Crystal, Space group, System, Theory, Calculated electronic band gap [eV], experiment
LaB6, Pm-3m, -, PBEsol+SOC, 0.00, -
Mg₂ZnO₃, I4/mmm, +2.25% biaxial strain in the (001) plane, PBE, 2.35, -
zinc-blende ZnS, F4̄3m, -, WC, 2.05, "band gap 3.67 eV (zinc-blende, 298 K, direct, optical absorption)"
Sr₂ZnN₂, I4/mmm, +2.25% biaxial strain in the (001) plane, vdW-DF-C09, 0.71, -
β-Mg₂Si, -, -1.6% uniaxial strain along [111], PBEsol, 0.00, unstrained Mg2Si (Fm-3m): band gap 0.78 eV (optical indirect gap)
Ca3MgS4, Pm-3m, -, PBEsol, 1.96, -
Pt, Fm-3m, -1.5% biaxial strain in the (001) plane, LDA, 0.00, "unstrained Pt (Fm-3m): band gap 0 eV (a metal, no gap)"
AlAs, -, -, GW (G0W0@PBE), 2.02, band gap 2.13 eV (indirect)
rock-salt LaTe, -, -, MS2, 0.00, "band gap 0 eV (NaCl type, a metal, no gap)"
graphite (C), P63/mmc, +1.5% biaxial strain in the (0001) plane, HSE06, 0.00, "unstrained C (graphite, P63/mmc): band gap 0.0 eV (0 K)"
rock-salt BaO, -, -, LDA, 1.73, band gap 3.8 eV
β-BaZn₂P₂, -, -, BLYP, 0.00, -